Compound  Symmetry  Case  expt.  Functional  Remark  Result
C<sub>6</sub>Sn  No. 191  -  -  r²SCAN  -  calculated E<sub>gap</sub> 0.00 eV
PbHfO2S  P4/mmm  at 3 GPa  -  PBE  -  bulk elastic modulus 131 GPa
W2SeTe3  P3m1  +3.6% biaxial strain in the (0001) plane  -  rVV10  -  energy difference ΔE with respect to the unstrained lattice 29.23 meV atom⁻¹; direction-averaged in-plane stress σ<sub>ip</sub> (positive for tension) 4.898 GPa
AsCr<sub>2</sub>Cu<sub>2</sub>P  No. 99  +5.4% shear strain between [110] and [001]  -  PBEsol  -  electronic DOS in a window of about ±0.2 eV centered on the Fermi energy 0.493 states/eV per atom; spin polarisation of the electronic states near the Fermi level -0.80 %; highest spin magnetic moment among all atomic sites 2.348 μB; energy difference ΔE with respect to the unstrained lattice 6.111 meV atom⁻¹; shearing stress 2.777 GPa
BiSb5Se9  -  sheet, +0.8% uniaxial strain in its plane, at right angles to a shortest lattice vector  -  WC  -  electron affinity χ 5.00 eV
PdCu7  Pmm2  -  -  PET-OMAD-S (machine-learned potential)  -  bulk elastic modulus 159 GPa
Ba<sub>3</sub>HfO<sub>9</sub>Ti<sub>2</sub>  No. 35  -  -  r²SCAN  -  electron effective mass m* 0.71 m_0
O<sub>4</sub>VW  No. 31  -1.5% biaxial strain in the (010) plane  -  PBE  -  electronic DOS in a window of about ±0.4 eV centered on the Fermi energy 0.436 states/eV per atom; spin polarisation of the electronic states near the Fermi level 35.56 %; highest spin magnetic moment among all atomic sites 1.487 μB; energy difference ΔE with respect to the unstrained lattice 4.895 meV atom⁻¹; direction-averaged in-plane stress σ<sub>ip</sub> (positive for tension) -4.426 GPa
zinc-blende ZnS  No. 216  +2% uniaxial strain along [111]  unstrained ZnS (F-43m): highest zone-centre phonon 277.5 cm⁻¹ (16 K, Raman scattering)  PET-MAD-S 1.6 (machine-learned potential)  without LO-TO splitting  ω<sub>max</sub>(Γ) 274 1/cm
SnGe2S3  P3m1  -  -  SevenNet-l3i5 (machine-learned potential)  doubtful: it relaxed to a cell whose proportions differ from the given one's by over 8%  G<sub>H</sub> 10.57 GPa; modulus of elasticity (Hill average) 27.78 GPa; elastic stiffness coefficient c<sub>11</sub> 67.04 GPa; elastic stiffness coefficient c<sub>12</sub> 31.11 GPa; elastic stiffness coefficient c<sub>13</sub> 25.89 GPa; elastic stiffness coefficient c<sub>33</sub> 18.19 GPa
BiSbTi<sub>6</sub>  No. 187  -  -  SevenNet-l3i5 (machine-learned potential)  -  formation energy per atom -0.26 eV atom⁻¹
Cd<sub>2</sub>HgS<sub>3</sub>  No. 119  +1% biaxial strain in the (001) plane  -  LDA (VWN)  -  calculated E<sub>gap</sub> 0.22 eV
Co<sub>8</sub>CuNbTi<sub>2</sub>  No. 25  -  -  LDA  doubtful: it includes the strain energy of another functional's geometry  formation energy per atom -0.25 eV atom⁻¹
delafossite AgO<sub>2</sub>Sc  No. 166  -  a = 3.211, c = 18.538 Å (3-layer polytype, powder)  PBEsol  -  cell parameter a 3.196 angstrom; unit-cell parameter c 18.42 angstrom; density ρ 5.652 g/cm³; nearest-neighbor distance averaged over all atoms 2.064 angstrom
face-centered cubic gold  -  -  shear modulus 27 GPa, Young's modulus 79 GPa (fcc), C11 192.3 GPa (fcc, 298 K), C12 157 GPa (single crystal, 298 K, adiabatic), C44 42 GPa (fcc, 298 K)  SevenNet-0 (machine-learned potential)  -  G<sub>H</sub> 7.97 GPa; modulus of elasticity (Hill average) 23.45 GPa; elastic stiffness coefficient c<sub>11</sub> 143.6 GPa; elastic stiffness coefficient c<sub>12</sub> 130.3 GPa; elastic stiffness coefficient c<sub>44</sub> 9.01 GPa
ordered InP<sub>0.5</sub>Sb<sub>0.5</sub>  No. 156  -  -  PBE  -  formation energy per atom -0.11 eV atom⁻¹
cubic Laves phase LuAl2  Fd-3m  -  -  r²SCAN  doubtful  electronic DOS in a window of about ±0.2 eV centered on the Fermi energy 0.575 states/eV per atom
ordered W<sub>0.5</sub>Mo<sub>0.5</sub>S<sub>2</sub>  No. 187  -  -  PBE+D3(BJ)  -  cell parameter a 3.151 angstrom; unit-cell parameter c 12.10 angstrom; density ρ 6.516 g/cm³; nearest-neighbor distance averaged over all atoms 2.403 angstrom; shortest Mo–X distance (X in the first shell) 2.400 angstrom; maximum first-shell bond length around molybdenum 2.400 angstrom
IrMoO<sub>5</sub>  No. 38  -  -  PET-OMat-S (machine-learned potential)  -  volume 13.4 Å³ per atom
Na4CaCS  P-6m2  +1.5% shear strain between [11-20] and [0001]  -  PBE  doubtful  electronic DOS in a window of about ±0.2 eV centered on the Fermi energy 0.122 states/eV per atom
ordered Sn<sub>0.5</sub>Si<sub>0.5</sub>O<sub>2</sub>  No. 3  -  -  PBE0@PBE  -  calculated minimum direct band gap 4.731 eV
Cd<sub>3</sub>Na<sub>2</sub>Te<sub>4</sub>  No. 215  -  -  rSCAN  -  volume 34.6 Å³ per atom
MoNbSi<sub>6</sub>Ti  No. 3  +1.5% biaxial strain in the (001) plane  -  LAK  -  electronic DOS in a window of about ±0.2 eV centered on the Fermi energy 0.291 states/eV per atom
AgBr<sub>2</sub>Na  No. 156  on the lattice of NaAgCl2  -  vdW-DF2  -  hole effective mass (harmonic mean over directions) 1.097 m_0